At the DFT-PBE level, M'-YTaO4 in P2/c (+0.8% biaxial strain in the (001) plane) shows a lowest optical phonon at the zone centre (negative if imaginary) of 103.1 cm⁻¹, a mean electronic relative permittivity of 4.602 and a long-wavelength refractive index (mean over directions) of 2.145.
According to DFT-r2SCAN, Sc2YN3 in C2/m ((100) in-plane biaxial strain of +3%) has a longest distance from N to its first shell of neighbours of 2.450 Å and a strain normal to the (100) plane of -1.343 %.
At the PBE+D3 level, 2H-SiC in P6_3mc (initialized in the wurtzite phase) shows a bulk modulus of 218 GPa. As measured, SiC (3C, F-43m) has a bulk modulus of 227 GPa (Raman).
At the DFT-r2SCAN level, Hf2Nb2CN3 in Pm (+0.75% biaxial strain in the (001) plane) shows a longest distance from N to its first shell of neighbours of 2.446 Å and a strain normal to the (001) plane of -0.536 %.
According to PBE+U, V2SrLiF11 in I4/m has a net moment of 0.00 μB per atom.
According to DFT (LDA), In2Cd3GeO8 in Cm has a shortest distance from O to its first shell of neighbours of 1.759 Å and a longest distance from O to its first shell of neighbours of 2.220 Å.
At the DFT (LDA) level, Al6TeO12 in R-3 (remark: doubtful: it includes the strain energy of another functional's geometry) shows an energy of formation of -2.89 eV per atom.
At the DFT-r2SCAN level, ScRb3Cl6 in Fm-3m shows a lattice constant a of 11.07 Å, a density of 2.519 g/cm³ and a mean distance to the nearest neighbour of 2.827 Å. Experimentally, ScRb3Cl6 (Fm-3m) has a = 10.687 Å (293 K, diffraction).
At the LAK level, HfTiNO in R3m (remark: doubtful: it includes the strain energy of another functional's geometry) shows an energy of formation of -2.10 eV per atom.
At the AM05 level, AlB3P4 in P-43m shows a bulk modulus of 135 GPa.
At the PW91 level, orthorhombic SrH2 shows a calculated smallest direct gap of 3.897 eV.
At the WC level, MnCsF3 in Pm-3m (keeping the RbMnF3 lattice) shows a largest spin moment on one atom of 4.296 μB. Experimentally, unstrained MnCsF3 (Pm-3m) has an ordered moment of 4.77 μB (for Mn, 10 K, neutron powder diffraction).
At the DFT-PBEsol level, a two-dimensional structure of BiSbTe3 (in-plane uniaxial ε = -1.5%, ⊥ shortest lattice translation) shows an electron affinity of 4.31 eV.
At the DFT-PBEsol level, CSi5N8 in I-4 (-1.5% uniaxial strain along [001]) shows a mean transverse strain of 0.481 %.
According to r2SCAN+D3(BJ), Na2KTe3 in P-62m (remark: doubtful: it includes the strain energy of another functional's geometry) has an energy of formation of -0.87 eV per atom.
At the DFT-PBEsol level, NiPt2Co in Pmmm ((100) in-plane biaxial strain of +1.5%) shows a lattice constant a of 2.641 Å, a lattice constant b of 3.675 Å, a lattice constant c of 5.416 Å, a density of 16.05 g/cm³, a mean distance to the nearest neighbour of 2.635 Å and a shortest distance from Ni to its first shell of neighbours of 2.639 Å.
At the Tersoff (force field) level, a sheet of BN (+1.5% biaxial strain in its plane) shows a lowest optical phonon at the zone centre (negative if imaginary) of 891.1 cm⁻¹.
At the MACE-MPA-0 (machine-learned potential) level, Ba2ZrSnO6 in P4/mmm shows a bulk modulus of 138 GPa.
At the DFT-PBEsol level, ZnTe in P6_3mc (remark: without LO-TO splitting) shows a top optical phonon of 196 cm⁻¹. In experiments on ZnTe (zinc blende, F-43m), the highest zone-centre phonon is 177 cm⁻¹ (single crystal, 300 K, off-resonance Raman).
According to DFT-r2SCAN, double perovskite Pb2MgTeO6 in Fm-3m ((001) in-plane biaxial strain of +1.5%) has an energy relative to the unstrained cell of 4.048 meV/atom and a mean in-plane stress, positive in tension of 3.296 GPa.
At the mBJ level, LuAlO3 in C2/m shows a calculated band gap of 4.80 eV.
At the DFT-r2SCAN level, Cr2Ti3N5 in C2/m ((010) in-plane biaxial strain of +1.6%) shows a calculated band gap of 0.00 eV.
At the DFT (LDA) level, Cu2Ni in I4/mmm ((001) in-plane biaxial strain of +1.6%) shows a calculated band gap of 0.00 eV.
At the DFT-r2SCAN level, tetragonal WO3 in P4/ncc (at 8 GPa) (remark: without LO-TO splitting) shows a top optical phonon of 1110 cm⁻¹.
At the DFT-PBEsol level, Gd2O2Se in P-3m1 (+0.75% strain applied along the [0001] axis) shows a mean transverse strain of -0.199 %.
At the DFT-PBE level, Ti2ZrHfO8 in C222 shows a calculated band gap of 2.21 eV.
At the DFT-PBEsol level, Hg6SSe2Te3 in P3m1 shows an elastic constant C44 of 12.08 GPa, a Poisson's ratio (Hill average) of 0.363, a longitudinal speed of sound in a polycrystal of 2.865 km/s, a transverse speed of sound in a polycrystal of 1.327 km/s and an elastic Debye temperature of 141.4 K.
At the DFT-PBEsol level, InCuGdO4 in I4mm shows an energy of formation of -1.92 eV per atom.
At the GFN1-xTB (tight binding) level, ordered In0.2Ga0.8P in Imm2 (uniaxial strain ∥ [100]: +4.5%, transverse dimensions constant) shows an energy relative to the unstrained cell of 16.63 meV/atom and a uniaxial stress, positive in tension of 4.937 GPa.
At the DFT-PBEsol level, ZrTi2Nb2N5 in R3m shows a density of states within about 0.2 eV of the Fermi level of 0.396 states/eV per atom.
According to DFT-PBEsol, In2GaAlO6 in P-6m2 (+1% biaxial strain in the (11-20) plane) has a static permittivity of 11.7.
At the DFT-PBE level, Hf2ScNaO6 in I-42m (at 16 GPa) shows a volume of 11.7 Å³ per atom.